DFT results

B(C) (site 3 of 4) in Zr2Ta5C7 (C2/m, no. 12) (1 in 21) was studied in SevenNet-0 (machine-learned potential), where its substitution energy equals -0.18 eV.
Within r2SCAN, Sn(Sb) (next to 1 Al and 3 In) in In2AlAsSb2 (P3m1, no. 156) (1 in 8) (remark: doubtful) is found to have a substitution energy of 0.86 eV.
Neutral V(Zn) (next to 3 S and 1 Se) in ordered ZnS0.5Se0.5 (P3m1, no. 156) (36-atom cell, from the pure elements) was studied in MACE-MPA-0 (machine-learned potential), where its formation energy equals 2.68 eV.
InGa2Bi3 (P3m1, no. 156) was studied in r2SCAN, where its density of states within about 0.4 eV of the Fermi level equals 0.129 states/eV per atom.
BaLiTeF (P4/nmm, no. 129) was studied in SevenNet-l3i5+D3(BJ) (machine-learned potential), where its volume equals 24.1 Å³/atom.
Within PBEsol, neutral V(Cu) in MgCuSn (F-43m, no. 216) (24-atom cell, from the pure elements) (remark: doubtful) is found to have a formation energy of 0.66 eV.
Hf2Ta3C5 (010) (Immm, no. 71) (9.0 Å film) was studied in PBE, where its work function equals 3.72 eV.
Within PBEsol, Al(Sn) (site 2 of 2) in SnSi2Ge3 (P1, no. 1) (1 in 4) is found to have a lattice constant a of 3.971 Å, a lattice constant b of 7.067 Å, a lattice constant c of 10.70 Å, a mean distance from the doped site to its 4 nearest neighbours of 2.452 Å and a change in volume per atom of -1.848 %.
Within rev-vdW-DF2, 2H-molybdenum ditelluride is found to have a volume of 25.4 Å³/atom. In experiments on MoTe2 (P63/mmc), the volume is 24.96 Å³/atom (diffraction).
Ca2Sn2SiGeO10 (C2, no. 5) was studied in LDA, where its energy of mixing from CaSnSiO5 and CaSnGeO5 in the C2/c structure equals 1.962 meV/atom.
B(C) in ScTaC2 (R-3m, no. 166) (1 in 14) was studied in MACE-MPA-0 (machine-learned potential), where its substitution energy equals 1.22 eV.
Within r2SCAN, Li4Mg3Bi (Im-3m, no. 229) is found to have a formation energy of -0.21 eV/atom.